Simulation summary

We ran r2SCAN on Ti3CrTe6 [C2/m, #12] (wavelength: 633, thickness: 10) and found that its minimum ħω_p over polarizations is 0.69 eV, its median-to-maximum ratio of the plasma frequencies along the three principal axes is 0.69, its R(633 nm) is 37 %, its −Re(ε)/Im(ε) at a wavelength of 633 nm is 0.00, its lightness in CIE L*a*b* colour space is 68 and its a* is 0.00.
We ran r2SCAN+rVV10 on CuNa3Te2 [Pnma, #62] and found that its a-axis lattice thermal conductivity at room temperature (r2SCAN, phonon BTE) is 0.78 W/(m K), its r2SCAN lattice thermal conductivity κ_L in the b direction at room temperature from the phonon Boltzmann equation is 1.35 W/(m K), its κ_L along c at room temperature (r2SCAN-BTE) is 0.56 W/(m K), its phonon mean free path at 50% cumulative lattice thermal conductivity at room temperature (BTE, r2SCAN) is 10.9 nm, its isotopically pure average lattice thermal conductivity at room temperature (r2SCAN, BTE) is 0.90 W/(m K) and its Γ_4ph/Γ_total of heat-carrying phonons at room temperature (r2SCAN, BTE) is 11.0 %.
When LaY3Se6 [P21/m] is calculated with r2SCAN+rVV10, the net spin moment is 0.00 μB/atom.
We ran r2SCAN+rVV10 on the (010) facet of Y2Se5 [Cmcm, #63] and found that its vacuum work function is 5.57 eV.
We ran HSE06 on CaPb3Se4 [Pm-3m] and found that its theoretical band gap is 0.72 eV.
We ran Meep, on r2SCAN on Zr3Sc2Ge4 [Pnma, #62] (gap: HSE06, wavelength: 365, period: 100, width: 30, height: 150) and found that its 365 nm extinction ratio as a wire-grid polarizer is 28.9 dB and its wire-grid polarizer transmittance at 365 nm is 65 %.
When Ni15PtGe4 [P4/mmm] is calculated with r2SCAN, the E_f is -0.19 eV/atom.
When Mn2AcO6 [P-31m, #162] is calculated with r2SCAN, the mean atomic volume is 12.6 Å3/atom.
When the (0001) facet of Al2Cu3Sc [P-3m1, #164] is calculated with r2SCAN, the surface energy σ is 1.42 J/m2.
When Ho2O2Se [P-3m1, #164] is calculated with Boltzmann equation in the hybrid HSE06, the HSE06 BTE fraction of phonon thermal conductivity arising from intermode tunneling at room temperature is 0.70 %, the lattice thermal conductivity anisotropy ratio κ_max/κ_min at room temperature (BTE, HSE06) is 1.68, the lattice contribution to the thermal conductivity at room temperature, minimized over direction (Boltzmann equation, HSE06 hybrid functional) is 9.93 W/(m K), the avg. phonon linewidth/frequency (300 K, BTE, HSE06) is 1.06 % and the directionally averaged HSE06 κ_L at room temperature is 14.4 W/(m K).
We ran r2SCAN on Al2Pd6La3 [Im-3m, #229] and found that its compression modulus is 91 GPa.
We ran r2SCAN+rVV10 on wurtzite CdSe and found that its ρ is 5.59 g cm⁻³, its energy above the lowest-energy combination of other phases is -376 meV atom⁻¹ and its energy of cohesion is 2.74 eV/atom. As measured, it has a density of 5.66 g/cm³ (cadmoselite, wurtzite type, X-ray density) and a cohesive energy of 108.8 kcal/mol (atomization energy per formula unit).
When Sn2Mo [I4/mmm, #139] is calculated with r2SCAN, the theoretical band gap is 0.00 eV.
When LaNi2Al3 [Cmcm] is calculated with r2SCAN, the mean atomic volume is 16.8 Å3/atom. Measurements on LaNi2Al3 (Cmcm) find a volume of 17.06 Å³/atom (diffraction).
When Mg3Cs2Te4 [Ibam, #72] (temperature: 300) is calculated with Boltzmann equation in the hybrid HSE06, the direction-averaged lattice thermal conductivity κ_lat at room temperature from the HSE06 phonon BTE is 0.51 W/(m K), the lattice contribution to the thermal conductivity at room temperature, minimized over direction (Boltzmann equation, HSE06 hybrid functional) is 0.34 W/(m K), the lattice thermal conductivity anisotropy ratio κ_max/κ_min at room temperature (BTE, HSE06) is 1.87, the avg. phonon linewidth/frequency (300 K, BTE, HSE06) is 3.13 % and the HSE06 BTE fraction of phonon thermal conductivity arising from intermode tunneling at room temperature is 20.11 %.
When Bi2OSe2 [P4/nmm] is calculated with r2SCAN+rVV10, harmonic, the r2SCAN frequency of the lowest optical mode at Γ (negative values denote imaginary frequencies) is 16 cm-1, the largest vibrational wavenumber at the Brillouin-zone centre (r2SCAN, LO shift omitted) is 439 cm-1, the lowest cell-doubling phonon frequency (r2SCAN, negative if imaginary) is 9 cm-1, the largest-magnitude imaginary frequency in the r2SCAN phonon spectrum (shown as negative, 0 if none) is 0 cm-1, the ω_max (r2SCAN) is 480 cm-1 and the avg. phonon freq. (DFT, r2SCAN) is 146 cm-1.